Simulation summary

Task: estimate the HSEsol result for tetragonal Pt₆CoCr [P4mm, tetragonal] (biaxial ε∥ = +1%, (001) plane).
Answer: calculated band gap 0.00 eV

Q: What does HSE06 give for cubic HgO (mercury oxide) [Pm3̄m, cubic] (lattice parameters set to CdO values)?
A: The calculated band gap is 0.00 eV.
As measured, unstrained HgO (Pnma) has a band gap of 2.15 eV (300 K).

Q: What does HSE06+D3 give for orthorhombic CF₄ (tetrafluoromethane) [Cmc2₁, orthorhombic] (under an applied pressure of 2 GPa)?
A: The calculated band gap is 12.20 eV.

Q: What does GW (G₀W₀@r2SCAN) give for monoclinic Cu₂ZnSiS₄ (CZSiS) [Pc, monoclinic] (biaxial ε∥ = -3%, (001) plane)?
A: The calculated band gap is 2.71 eV.
Experimentally, unstrained Cu2ZnSiS4 (wurtz-stannite, Pmn21) has a band gap of 2.97 eV (300 K, indirect).

Task: estimate the HSE06 result for tetragonal LuLaN₂ [P4/mmm, tetragonal] (remark: doubtful).
Answer: calculated band gap 0.49 eV

Task: estimate the HSE06 result for orthorhombic NbBiSe₄ [Pnna, orthorhombic].
Answer: calculated band gap 0.21 eV

Q: What does AM05 give for Hf7Mo [P4/mmm]?
A: The calculated band gap is 0.00 eV.

Task: estimate the rVV10 result for monoclinic RuI₃ (ruthenium triiodide) [C2/m, monoclinic].
Answer: calculated band gap 0.00 eV

Q: What does TPSSh give for monoclinic SnCdPb₆Se₈ [P2/m, monoclinic]?
A: The calculated band gap is 0.51 eV.

Task: estimate the PBEsol result for HgTl4P4Te [R3m].
Answer: calculated band gap 0.00 eV

Q: What does M11 give for trigonal AlY₂La₃O₉ [P3m1, trigonal] (lattice parameters set to La₃Y₂ScO₉ values)?
A: The calculated band gap is 9.56 eV.

Task: estimate the MS2 result for tetragonal AgY₅Se₈ [I4̄, tetragonal] (strained +3.38% in shear between [001] and [100]).
Answer: calculated band gap 1.70 eV

Task: estimate the sX-LDA result for monoclinic Hg₂PdK₂Cl₈ [C2/m, monoclinic].
Answer: calculated band gap 3.36 eV

Q: What does mTASK give for monoclinic PNO₂F₆ [C2/m, monoclinic] (under an applied pressure of 0.5 GPa)?
A: The calculated band gap is 4.75 eV.

Q: What does PBEsol+DMFT give for KNaMnH6 [P4/nmm]?
A: The calculated band gap is 2.17 eV.

Q: What does PBEsol give for thortveitite-type indium digermanate?
A: The calculated band gap is 1.96 eV.
As measured, In2Ge2O7 (C2/m) has a band gap of 4.43 eV.

Task: estimate the HSE03 result for rhombohedral Ti₃Y₅N₈ [R3̄m, rhombohedral] (C2/m-ordered, unlike-pair fraction 50%).
Answer: calculated band gap 0.00 eV

Task: estimate the evGW0@r2SCAN result for rhombohedral SnCoCl₆ [R3̄, rhombohedral].
Answer: calculated band gap 2.92 eV

Task: estimate the HSE06 result for C15 uranium dialuminide (under uniaxial strain of +2% in the [001] direction).
Answer: calculated band gap 0.00 eV
As measured, unstrained UAl2 (Fd-3m) has a band gap of 0 eV (a metal, no gap).

Q: What does vdW-DF2 give for monoclinic C₄Br₂F₆Te [C2/c, monoclinic] (under an applied pressure of 6 GPa)?
A: The calculated band gap is 2.28 eV.

Task: estimate the HSE06 result for rhombohedral HfIn₂MgO₆ [R3̄, rhombohedral] (under uniaxial strain of -1.5% in the [11̄00] direction).
Answer: calculated band gap 4.27 eV

Task: estimate the HSE06 result for rhombohedral NbCuO₃ [R3̄, rhombohedral] (lattice parameters set to MnNbO₃ values).
Answer: calculated band gap 2.40 eV
Experimentally, unstrained NbCuO3 (phase not stated) has a band gap of 2.0 eV (approximate).

Q: What does PBEsol give for Cu10AlIn [P-62m] (+2% biaxial strain in the (0001) plane)?
A: The calculated band gap is 0.00 eV.

Q: What does HSE06 give for MgTi3Ru4 [R-3m] (-1% biaxial strain in the (0001) plane)?
A: The calculated band gap is 0.00 eV.

Q: What does HSE06 give for La3CuGeS7 [P63]?
A: The calculated band gap is 2.71 eV.
When La3CuGeS7 (P63) is measured, the band gap is 2.57 eV.

Q: What does HSE06 give for gahnite (zinc aluminate) (biaxial ε∥ = +3.6%, (111) plane)?
A: The calculated band gap is 5.16 eV.

Q: What does RS-DDH give for C9H9ClO3 [P21] (at 2 GPa)?
A: The calculated band gap is 5.63 eV.

Task: estimate the r2SCAN+D4 result for C2H4S2 [Pna21] (+0.75% shear strain between [010] and [100]) (remark: doubtful: the cell may not be fully relaxed).
Answer: calculated band gap 2.23 eV

Q: What does DD-RSH-CAM give for monoclinic C₁₄H₈S₂ [P2₁/c, monoclinic] (under an applied pressure of 4 GPa)?
A: The calculated band gap is 3.63 eV.

Q: What does PBEsol give for trigonal BiZn₂CdSb [P3̄m1, trigonal] (biaxial ε∥ = -1.5%, (0001) plane)?
A: The calculated band gap is 0.00 eV.

Q: What does PBEsol give for tetragonal Al₃Ru₂ [I4/mmm, tetragonal] (under an applied pressure of 7.5 GPa)?
A: The calculated band gap is 0.00 eV.

Q: What does r2SCAN+rVV10 give for tetragonal SnNb [I4/mmm, tetragonal]?
A: The calculated band gap is 0.00 eV.